1. iron indium fluoride (FeInF$_6$) (R$\bar{3}$): r2SCAN+U V/N 13.6 Å³ per atom
2. C$_{12}$H$_7$O$_3$F (P$\bar{1}$): HSE06+D3 V/N 10.0 Å³ per atom; vs experimental value: volume 9.89 Å³/atom (170 K, diffraction)
3. zirconium manganese silicide (ZrMn$_6$Si$_6$) (P6/mmm): r2SCAN V/N 13.0 Å³ per atom
4. orthorhombic perovskite KCaCl$_3$: r2SCAN+rVV10 V/N 27.9 Å³ per atom
5. n = 3 Ruddlesden–Popper Sr$_4$Ti$_3$O$_{10}$: r2SCAN V/N 12.6 Å³ per atom
6. Mn-Pd-Cu compound MnPd$_3$Cu$_4$ (Immm): r2SCAN V/N 13.2 Å³ per atom
7. zinc chromium oxide (Zn$_2$Cr$_3$O$_8$) (P6$_3$mc): HSE06 V/N 10.4 Å³ per atom
8. Cd5TeSe4 (P3m1): r2SCAN V/N 30.1 Å³ per atom
9. SiSeS (P2$_1$/c): r2SCAN+rVV10 V/N 25.0 Å³ per atom
10. Ir-In compound IrIn$_5$ (Pmma): r2SCAN+rVV10 V/N 22.4 Å³ per atom
11. C14 WBe$_2$ (P6$_3$/mmc): r2SCAN V/N 10.4 Å³ per atom
12. Ti-Au-In compound Ti$_6$AuIn (Pm$\bar{3}$): PBEsol V/N 16.6 Å³ per atom
13. Cs2HgTe (Fm-3m): r2SCAN+rVV10 V/N 43.4 Å³ per atom
14. MgGaO(PO4) (C2/c): r2SCAN V/N 10.7 Å³ per atom
15. S (R-3): r2SCAN+rVV10 V/N 23.1 Å³ per atom; vs experimental value: volume 24.10 Å³/atom (diffraction)
16. Heusler Ru$_2$FeSi: r2SCAN V/N 12.7 Å³ per atom
17. HfMnGe (P-62m): r2SCAN V/N 16.6 Å³ per atom
18. lithium copper oxide (LiCu$_2$O$_2$) (Pnma): r2SCAN V/N 10.0 Å³ per atom
19. Ge$_2$Te$_3$ (P$\bar{3}$1m): rev-vdW-DF2 V/N 32.3 Å³ per atom
20. titanium vanadium oxide (Ti$_2$VO$_5$) (Cmcm): r2SCAN+U V/N 11.6 Å³ per atom
21. copper aluminum tin sulfide (CuAlSnS$_4$) (Imma): r2SCAN V/N 19.0 Å³ per atom
22. Fe-Co compound FeCo (P4/mmm), without spin polarization: r2SCAN V/N 9.9 Å³ per atom; vs experimental value: FeCo (Pm-3m): volume 11.66 Å³/atom (diffraction)
23. Mn$_3$TeO$_6$ (R$\bar{3}$): r2SCAN+U V/N 12.2 Å³ per atom; vs experimental value: volume 12.11 Å³/atom (293 K, diffraction)
24. gadolinium boride (GdB) (R$\bar{3}$m): r2SCAN V/N 17.5 Å³ per atom
25. tungsten aluminum germanide (WAl$_6$Ge) (P3), without spin polarization: r2SCAN V/N 15.7 Å³ per atom
26. InBi (Fm-3m): r2SCAN+rVV10 V/N 30.1 Å³ per atom; vs experimental value: InBi (P4/nmm): volume 29.88 Å³/atom (diffraction)
27. copper zinc gallium telluride (CuZn$_2$GaTe$_4$) (I$\bar{4}$): HSE06+D3 V/N 26.9 Å³ per atom
28. cubic BAs (F-43m): r2SCAN V/N 13.7 Å³ per atom; vs experimental value: volume 13.63 Å³/atom (diffraction)
29. lithium nickel germanide (Li$_2$NiGe$_2$) (P4/mbm): r2SCAN V/N 15.3 Å³ per atom
30. yttrium iron germanide (YFe$_4$Ge$_2$) (Pnnm), without spin polarization: r2SCAN V/N 13.7 Å³ per atom
31. Li$_3$Al(BO$_3$)$_2$ (P$\bar{1}$): r2SCAN V/N 9.5 Å³ per atom; vs experimental value: volume 9.58 Å³/atom (diffraction)
32. AsTeBr (C2/m): r2SCAN+rVV10 V/N 28.6 Å³ per atom